Calculated properties

r²SCAN+D3 gives K3CdB5O10 in P2_1/c a volume of 13.2 Å³/atom. As measured, it has a volume of 13.75 Å³/atom (296 K, diffraction). PBE0 gives nickel orthoborate in Pnnm a calculated least direct gap of 5.79 eV. rev-vdW-DF2 gives TlCr5Se8 in C2/m a spin moment of Cr of 2.67 μB. DFT (PBEsol) predicts that thorium oxytelluride in P4/nmm has a lattice constant a of 4.100 Å and a lattice constant c of 7.503 Å. In the lab, it shows a = 4.118, c = 7.549 Å (PbFCl type). DFT (PBEsol) predicts that B19 MoPt has a lattice constant a of 4.454 Å, a lattice constant b of 2.718 Å and a lattice constant c of 4.914 Å. In experiments on MoPt (Pmma), a = 4.475, b = 2.729, c = 4.914 Å (on the paper's own axes). HSEsol predicts that delafossite copper aluminum oxide in R-3m has a volume of 9.7 Å³/atom. Experimentally, it has a volume of 10.04 Å³/atom (diffraction). rVV10 gives Ca4LaO(BO3)3 in Cm a lattice constant a of 8.188 Å, a lattice constant b of 16.168 Å, a lattice constant c of 3.640 Å and a cell angle β of 101.25 degrees. Measurements on it find a = 8.168, b = 16.081, c = 3.63 Å (X-ray diffraction, on the paper's own axes). G0W0@HSE06 predicts that Ba5In4Te4S7 in Imm2 (r2SCAN+rVV10 optimized structure) has a calculated band gap of 2.69 eV. In the lab, it shows a band gap of 2.13 eV (optical absorption edge). MS2 gives manganese distannide in I4/mcm a lattice constant a of 6.680 Å and a lattice constant c of 5.374 Å. Measurements on it find a = 6.65, c = 5.43 Å (CuAl2 type (C16)). PBE+D3 gives molybdenum tribromide in Pmmn (remark: in its own antiferromagnetic order) a net magnetic moment of 0.00 μB/atom. r²SCAN+rVV10 with independent particles and r²SCAN+rVV10's gap predicts that rock salt lead selenide in Fm-3m (r2SCAN+rVV10 optimized structure) (remark: at long wavelengths) has a refractive index of 4.21 and a birefringence of 0.000. Experimentally, it has a refractive index of 4.59 (298 K, wavelengths above 3 um). RPBE gives rock salt titanium carbide in Fm-3m a lattice constant a of 4.359 Å. Experimentally, TiC (Fm-3m) has a = 4.329 Å (face-centred cubic). r²SCAN0 predicts that barium titanium germanate in Cmm2 has a static dielectric constant of 19.7. revPBE predicts that γ-germanium nitride has a lattice constant a of 8.352 Å. Experiment gives Ge3N4 (Fd-3m) a = 8.213 Å (powder, X-ray diffraction). r²SCAN0 predicts that α-zinc phosphide in P4_2/nmc (based on the r2SCAN crystal structure) has a calculated band gap of 2.05 eV. In the lab, it shows a band gap of 1.5 eV (tetragonal, direct). B3LYP gives CoGa2O4 in Imma (on the r2SCAN+U structure) a calculated least direct gap of 2.87 eV.